{"compound": "Rb3Ce(BO3)2", "space_group": "P-3m1, trigonal", "method": "r2SCAN+U", "V/N [Å^3/atom]": 17.1}
{"compound": "Pu7PBr12", "space_group": "R-3, rhombohedral", "method": "r2SCAN+U", "V/N [Å^3/atom]": 34.9}
{"compound": "MoO3Cl", "space_group": "P1", "method": "r2SCAN+rVV10", "V/N [Å^3/atom]": 17.6}
{"compound": "Y3Pd5Al intermetallic", "space_group": "Imma, orthorhombic", "method": "r2SCAN", "V/N [Å^3/atom]": 19.3}
{"compound": "C13H15N3S", "space_group": "Cc", "method": "r2SCAN+rVV10", "V/N [Å^3/atom]": 9.2}
{"compound": "ScAuAl2 intermetallic", "space_group": "Cmcm, orthorhombic", "method": "r2SCAN", "V/N [Å^3/atom]": 17.8}
{"compound": "Ba3Al2MoO8", "space_group": "P-3m1", "method": "r2SCAN+U", "V/N [Å^3/atom]": 14.7}
{"compound": "cerium nickel sulfide Ce3NiS6", "space_group": "Cmc21, orthorhombic", "method": "r2SCAN", "V/N [Å^3/atom]": 24.1}
{"compound": "cesium cobalt fluoride Cs4Co3F10", "space_group": "P-1, triclinic", "method": "r2SCAN+U", "V/N [Å^3/atom]": 18.4, "experimental value": "Cs4Co3F10 (Cmce): volume = 18.42 Å³/atom (293 K, diffraction)"}
{"compound": "RaMn(PO4)2", "space_group": "C2/m, monoclinic", "method": "r2SCAN+U", "V/N [Å^3/atom]": 13.5}
{"compound": "CeBiOSe2", "space_group": "P4/nmm", "method": "r2SCAN", "V/N [Å^3/atom]": 24.4}
{"compound": "Sc6Ge2SiSe3", "space_group": "C2/m, monoclinic", "method": "r2SCAN", "V/N [Å^3/atom]": 20.8}
{"compound": "Sr6Pd3Pt intermetallic", "space_group": "P21/m, monoclinic", "method": "r2SCAN", "V/N [Å^3/atom]": 32.9}
{"compound": "RbAgScBr6", "space_group": "P312", "method": "r2SCAN+rVV10", "V/N [Å^3/atom]": 34.0}
{"compound": "cesium actinium molybdenum oxide CsAcMo2O7", "space_group": "P4/mmm, tetragonal", "method": "r2SCAN+U", "V/N [Å^3/atom]": 15.5}
{"compound": "Mo5Mn intermetallic", "space_group": "Cmmm, orthorhombic", "method": "r2SCAN", "V/N [Å^3/atom]": 15.2}